Simulation summary

| formula | space group | case | theory | remark | volume per atom [A^3/atom] | expt. |
|---|---|---|---|---|---|---|
| CdS | #160 | (0001) plane strained biaxially by +1.5% | DFT (PBEsol) | - | 25.1 | unstrained CdS (F-43m): volume 24.81 Å³/atom (diffraction) |
| Rb3Na2I5 | Immm | - | r2SCAN meta-GGA | - | 41.8 | - |
| SO2 | #41 | under 1 GPa pressure | DFT-LDA | - | 14.1 | SO2 (Aea2) at ambient pressure: volume 18.45 Å³/atom (143 K, diffraction) |
| MoSbBi | #139 | - | r2SCAN+D3(BJ) | - | 25.1 | - |
| SbTaO4 | #30 | - | r2SCAN meta-GGA | - | 13.5 | SbTaO4 (Pnna): volume 13.37 Å³/atom (diffraction) |
| Pd3Ag2AuO6 | P2/m | - | SevenNet-0 (machine-learned potential) | - | 14.3 | - |
| NbWC | #164 | - | optB86b-vdW | - | 13.2 | - |
| NbTaCa4As6 | #5 | - | DFT (PBEsol) | - | 27.3 | - |
| rutile-type IrO2 | - | -2% axial strain in the [100] direction | PET-OMAD-S (machine-learned potential) | - | 10.5 | unstrained IrO2 (P42/mnm): volume 10.68 Å³/atom (diffraction) |
| CSi3 | #59 | - | DFT (PBEsol) | - | 14.7 | - |
| Pt7Co | #225 | - | SOGGA | - | 14.4 | - |
| zinc-blende MgS | - | - | HSE06 hybrid DFT | - | 22.7 | MgS (Fm-3m): volume 17.61 Å³/atom (diffraction) |
| InS | #58 | (001) plane strained biaxially by -0.8% | DFT (PBEsol) | doubtful: it relaxed to a cell whose proportions differ from the given one's by over 8% | 22.7 | unstrained InS (Pnnm): volume 23.29 Å³/atom (diffraction) |
| Mg3Zn2Te5 | #119 | - | DFT (PBEsol) | - | 31.1 | - |
| WZr2HfN4 | #25 | - | SevenNet-0 (machine-learned potential) | - | 11.5 | - |
| Zr2N | I41/amd | - | r2SCAN meta-GGA | - | 16.4 | - |
| Fr2Cd2BrCl5 | Amm2 | - | r2SCAN meta-GGA | - | 32.4 | - |
| RhLaSi3 | #42 | - | MACE-MPA-0 (machine-learned potential) | - | 18.3 | - |
| PbIn2Au2Sb | #160 | - | DFT (PBEsol) | - | 25.1 | - |
| TiPdSi | P-6m2 | - | DFT-LDA | - | 14.1 | - |
| Al3PAs2 | I-4m2 | - | GFN1-xTB (tight binding) | - | 21.5 | - |
| In4NAs3 | Pmm2 | - | r2SCAN meta-GGA | - | 24.6 | - |
| wurtzite BeO | #186 | - | SG4 | - | 6.9 | volume 6.90 Å³/atom (diffraction) |
| TaLaBa2O6 | #12 | (001) plane strained biaxially by -3% | r2SCAN meta-GGA | - | 15.7 | - |
| Pb3SiGe4 | Amm2 | - | r2SCAN+rVV10+SOC | - | 28.4 | - |
| AlIn3PNSb2 | #6 | - | MACE-MPA-0 (machine-learned potential) | - | 25.4 | - |
| Hg3K6O | #12 | under 3 GPa pressure | HSE06 hybrid DFT | doubtful: it relaxed to a cell whose proportions differ from the given one's by over 8% | 30.8 | - |
| Ga5N2As2Sb | #160 | - | SevenNet-0 (machine-learned potential) | - | 19.9 | - |
| HgCdCs2Sb2 | #187 | - | SCAN | - | 40.1 | - |
| GaN | #36 | - | DFT-LDA | - | 11.5 | GaN (P63mc): volume 11.52 Å³/atom (diffraction) |
| Zn3MgCdSTe4 | #8 | - | MACE-MPA-0 (machine-learned potential) | - | 29.8 | - |
| Co5TiS6 | #162 | - | DFT (PBEsol) | - | 12.4 | - |